Computed values

- Cu3Au-type TaIr3: HSE06 volume 14.6 Å³/atom [measured: volume 14.70 Å³/atom (diffraction)]
- PbNb2O6 (space group C2/m), -3% biaxial strain in the (001) plane: r2SCAN (remark: without LO-TO splitting) highest zone-center phonon 840 cm-1
- Na2Ag2TiS4 (space group C222): HSE06 computed band gap 2.19 eV
- Lu2TeS (space group R3m): HSE06 (remark: doubtful: the average over energy may be far from the value at the Fermi level itself, and can even change the other way) density of states within about 0.2 eV of the Fermi level 0.135 states/eV per atom
- Au2Ag2SnSb (space group I4mm): HSE06 volume 20.6 Å³/atom
- CaInGeH (space group P3m1): PBEsol (remark: without LO-TO splitting) highest zone-center phonon 1134 cm-1
- MgHfRuRh (space group F-43m): rSCAN formation energy -0.67 eV/atom
- Sr2AuO4 (space group I4/mmm): HSE06 computed band gap 0.00 eV
- ZrTiVN3 (space group Imm2): MACE-MPA-0 (machine-learned potential) (remark: without LO-TO splitting) highest zone-center phonon 530 cm-1
- Rh2Al3 (space group P-3m1), on the lattice of Pt2Al3: r2SCAN lowest optical phonon at the zone centre (negative if imaginary) 159.5 cm⁻¹
- ZnNbPt2 (space group P4/mmm): HSE06 bulk modulus 213 GPa
- Mg2HgCd3S3Te3 (space group P31m): vdW-DF-C09 transverse speed of sound in a polycrystal 1.420 km/s, elastic Debye temperature 156.6 K